Calculated properties

Calculations on Sc3Ru2Tl (P4/mmm, tetragonal) with r2SCAN yield a cell volume per atom of 18.5 Å3/atom.
With r2SCAN, we obtain for BaMgOPo (P63mc) a lowest optical-branch frequency at the BZ center (negative for an imaginary mode) of 38.32 cm^-1.
Calculations on V5Pt (C2/m, monoclinic) with PET-MAD-S 1.6 (machine-learned potential) (remark: without LO-TO splitting) yield a highest Γ-point phonon frequency of 350 cm^-1.
Calculations on ZrTiPbS2 (Cmcm) with HSE06 yield a calculated band gap Eg of 0.00 eV.
Calculations on Pb3HgSeTe3 (Amm2, orthorhombic) with PBEsol yield a cell volume per atom of 31.8 Å3/atom.
With MACE-MPA-0 (machine-learned potential), we obtain for V6RuMo (Amm2, orthorhombic) a bulk elastic modulus of 234 GPa.
With PET-OMat-S (machine-learned potential), we obtain for Ta3VCr8 (P-4m2) a cell volume per atom of 13.5 Å3/atom.
Calculations on LaCuSi (P63/mmc, hexagonal) (-1.5% axial strain in the [11-20] direction) with PET-OMat-S (machine-learned potential) yield an E_strain of 1.812 meV per atom and an applied uniaxial stress (σ > 0 for tension) of -1.726 GPa.
Calculations on Cu2GaBiO6 (R3, rhombohedral) with SevenNet-0 (machine-learned potential) yield a cell volume per atom of 11.2 Å3/atom.
Calculations on Mg4TaVAs6 (Cm) with WC yield a conduction-band effective mass of 0.77 m₀.
Calculations on Sr2TlInCl2Br4 (Pm, monoclinic) with PBEsol yield an enthalpy of formation of -1.76 eV/atom.
With HSE06, we obtain for SrNiRuGe2 (I-4m2, tetragonal) ((001) biaxial strain, ε∥ = +3%, ε⊥ = 0) a DOS near EF (about ±0.2 eV) of 0.294 states/eV per atom, an E_strain of 24.62 meV per atom and a mean in-plane stress σ∥ (positive = tensile) of 6.541 GPa.
With HSE06+D3(BJ), we obtain for CuC4N2H4Cl2 (C2/m, monoclinic) (pressurized to 1.5 GPa) a magnetization M of 0.08 μB/atom.
With PBEsol, we obtain for NaLu2NbO6 (R3, rhombohedral) a bulk elastic modulus of 109 GPa.
Calculations on MnZn2CoSe4 (P-42m, tetragonal) with MACE-MPA-0 (machine-learned potential) (remark: doubtful: it relaxed to a cell whose proportions differ from the given one's by over 8%) yield a Voigt–Reuss–Hill shear modulus of 15.81 GPa, a VRH-averaged elastic modulus E of 38.82 GPa, a max. Γ phonon freq. (computed cell) of 199.7 cm^-1, a mixing energy relative to MnCo3Se4 and MnZn3Se4 in the P-43m structure of 49.30 meV per atom, a VRH Poisson's ratio of 0.228 and a longitudinal wave velocity of the polycrystalline aggregate of 2.987 km s⁻¹.
Calculations on Mg3HfTi2Ir3Ga3 (Imm2) with PBEsol (remark: doubtful) yield a static dielectric constant κ of 36.6.
With r2SCAN, we obtain for InB4N5 (Imm2) a cell volume per atom of 7.3 Å3/atom.
Calculations on Al3P2As (I-4m2, tetragonal) with r2SCAN (remark: doubtful) yield a conduction-band effective mass of 0.33 m₀.
With r²SCAN+D3(BJ), we obtain for Sr4AgAs (P2/m, monoclinic) an enthalpy of formation of -0.54 eV/atom.
In the lab, WSi2 (I4/mmm) shows a volume of 13.48 Å³/atom (diffraction). Calculations on tungsten silicide (Fddd, orthorhombic) with HSE06 yield a cell volume per atom of 13.3 Å3/atom.
With HSE06, we obtain for SrCaZrPbO6 (R3) (+1.6% uniaxial strain along [1-100]) a calculated smallest valence-to-conduction band gap at the same k-point of 3.994 eV.
With r2SCAN, we obtain for In4As3Bi (P-43m, cubic) a cell volume per atom of 30.8 Å3/atom.
Calculations on CsCdInBr2Cl4 (C2, monoclinic) (in the CsZnInBr2Cl4 lattice) with r²SCAN+D4+SOC yield a calculated band gap Eg of 3.85 eV.
Calculations on Al4S4TeSe (Imm2, orthorhombic) with r2SCAN yield a static dielectric constant κ of 6.9.